1. CuAl2-type Ta2Ni (space group I4/mcm), +2% biaxial strain in the (100) plane: mBEEF N(E) within ~0.2 eV of EF 0.936 states/eV per atom, strain energy per atom 11.47 meV/atom, mean in-plane stress (negative in compression) 6.279 GPa
2. Pd3Hf (space group Pm-3m): PET-OMAD-S (machine-learned potential) average volume per atom 15 Å³ per atom [experiment: Pd3Hf (P63/mmc): volume = 15.57 Å³/atom (diffraction)]
3. ordered YTe0.5Se0.5 (space group P4mm): PBEsol N(E) within ~0.2 eV of EF 0.480 states/eV per atom, mean Fermi speed 5.583 10⁵ m/s, polarization-averaged intraband plasma energy 4.205 eV, intraband plasma frequency ωp (E ∥ ab) 4.695 eV, c-axis Drude plasma frequency 2.994 eV, ρ × λ (directional average) 17.42 10⁻¹⁶ Ω m²
4. KGaGe (space group P63/mmc): r²SCAN conduction-band effective mass 0.34 m_e